First-principles data

r²SCAN+rVV10 predicts that orthorhombic Ba3Ge4Te (Pnma) has a mean atomic volume of 34.4 Å³/atom.
RPBE predicts that the (112) surface plane of tetragonal TbNiRhAs2 (P4/nmm) (remark: on (112), C next to Rh and Tb, O to Ni and Tb) has a DFT-RPBE CO2 dissociation barrier starting from the gas-phase molecule of 0.55 eV, a RPBE activation energy for CO2* dissociation of 1.03 eV and an E_TS for CO2 dissociation in RPBE of 0.55 eV.
r²SCAN+rVV10 gives cubic BaSnO3 a mean atomic volume of 14.0 Å³/atom. Experimentally, BaSnO3 (Pm-3m) has a volume of 13.87 Å³/atom (diffraction).
r2SCAN gives orthorhombic Fe5Co6Al (Immm) a largest atomic magnetic moment of 3.10 μB, a volume magnetization μ_0M of 2.11 T, an abs(P(E_F)) of 48 % and a FM stabilisation energy against the most favourable competing order of 194 meV per magnetic atom.
r2SCAN predicts that tetragonal CdSb2O6 (P42/mnm) has a net magnetization of 0.00 μB/atom.
a learned potential, on slabs that it relaxed and DFT didn't predicts that tetragonal Ba3TiO5 (I4/mcm) has an area-weighted surface energy of the Wulff shape (MLIP-relaxed slabs, no DFT relaxation) of 0.83 J m⁻², an area fraction of the dominant facet family in the Wulff shape (MLIP-relaxed slabs, no DFT relaxation) of 58 %, an equilibrium crystal shape (ECS) flatness (slabs relaxed by ML potential, not DFT) of 1, an elongation of the Wulff construction from slabs optimized with a machine learning interatomic potential but not with DFT of 1.15 and a Wulff shape sphericity (MLIP-relaxed slabs, no DFT relaxation) of 0.92.
r2SCAN predicts that hexagonal ScPt (P63/mmc) has a bulk modulus B of 126 GPa.
r²SCAN+rVV10 gives tetragonal CsAlTa4Te4 (P4/m) a net magnetization of 0.00 μB/atom.